r2SCAN+U run on monoclinic CaCuO₂ (calcium copper oxide) [C2/m] finished: bulk modulus = 117 GPa [experimental value: CaCuO2 (P4/mmm): bulk modulus 96 GPa]
DFT (r2SCAN) run on tetragonal Co-Pt compound Co₂Pt [I4/mmm] finished: volume = 12.7 Å³ per atom
r2SCAN+U, at 0 K, by one route run on monoclinic TaVO₅ (tantalum vanadium oxide) [Cc] finished: spontaneous polarisation = 5.8 μC/cm²
r2SCAN+rVV10 run on rhombohedral MgCaP₂Se₆ [R3] finished: lattice thermal conductivity in r2SCAN with dispersion forces at 300 K in the best direction = 4.3 W/(m K)